Computed values

We ran OFR2 on rhombohedral BaRh2Sn (#166) and found that its computed band gap is 0.00 eV.
When Li3NbO4 (I-42m) is calculated with DD-r2SCANH, the computed band gap is 8.67 eV.
We ran PBEsol+D3(BJ) on tetragonal Li5PS (#123) and found that its computed band gap is 1.30 eV.
We ran HSE06 hybrid DFT on trigonal Ag3LaAs2 (#164) and found that its computed band gap is 0.44 eV.
We ran HSE06 hybrid DFT on tetragonal MnCoZn2 (#139) (pressurized to 3 GPa) and found that its computed band gap is 0.00 eV.
We ran r2SCAN meta-GGA on hexagonal Na2AgAuTe2 (#187) and found that its computed band gap is 0.00 eV.
We ran TASK on Sn2SSeTe2 (C2) (C2 order with 50% unlike pairs) and found that its computed band gap is 1.09 eV.
When Gd2Sc2O (P4/mmm) (at 8 GPa) is calculated with HSE06 hybrid DFT, the computed band gap is 0.00 eV.
We ran HSE06 hybrid DFT on orthorhombic MgSn4N5 (#71) and found that its computed band gap is 0.00 eV.
When trigonal BaGeV2O8 (#164) is calculated with HSE06 hybrid DFT, the computed band gap is 4.58 eV.
When tetragonal As3S3O2 (#139) is calculated with DFT-LDA, the computed band gap is 0.00 eV.
We ran DFT (PBEsol) on cubic Co7Al (#225) ((001)-plane biaxial strain: +1.5%) and found that its computed band gap is 0.00 eV.
When tetragonal MoPd8 (#139) (biaxially strained by +1.5% in the (001) plane, cell otherwise fixed) is calculated with DFT (PBEsol), the computed band gap is 0.00 eV.
When monoclinic La3Ru2Al3 (#12) is calculated with HSE06 hybrid DFT, the computed band gap is 0.00 eV.
When TiSi2-type RuAl2 (+1.2% uniaxial strain parallel to [010]) is calculated with HSE06 hybrid DFT, the computed band gap is 0.59 eV. Experimentally, unstrained RuAl2 (Fddd) has a band gap of 0.3 eV (polycrystal, 95% dense, Arrhenius fit of resistivity above 500 K).
We ran DFT (PBEsol) on tetragonal NaLiTlPO4 (#82) and found that its computed band gap is 3.56 eV.
When orthorhombic Mn3FeHg2Al2 (#69) (cell parameters taken from Mn3FeZn2Al2) is calculated with WC, the computed band gap is 0.00 eV.
When rhombohedral In4Al3Sb7 (#160) ((0001)-plane biaxial strain: -1.5%) is calculated with HSE06 hybrid DFT, the computed band gap is 0.92 eV.
We ran r2SCAN meta-GGA on trigonal BaCuSO6 (#149) and found that its computed band gap is 0.00 eV.
We ran r2SCAN meta-GGA on rhombohedral CaLaIr3Rh (#166) (cell parameters taken from SrCaIr3Rh) and found that its computed band gap is 0.00 eV.
We ran r2SCAN+rVV10 on monoclinic ordered Mo0.75W0.25Se2 (#6) and found that its computed band gap is 1.07 eV.
We ran HSE06 hybrid DFT on AgAlSe2 (P-4m2) (+3% biaxial strain in the (001) plane) and found that its computed band gap is 1.66 eV. In experiments on unstrained AgAlSe2 (I-42d), the band gap is 2.55 eV.
We ran PBEsol+DMFT on tetragonal Mn5ZnGa4 (#123) ((001)-plane biaxial strain: +0.8%) and found that its computed band gap is 0.00 eV.
When cubic Pt (#225) is calculated with HSE06 hybrid DFT, the computed band gap is 0.00 eV. Measurements on it find a band gap of 0 eV (a metal, no gap).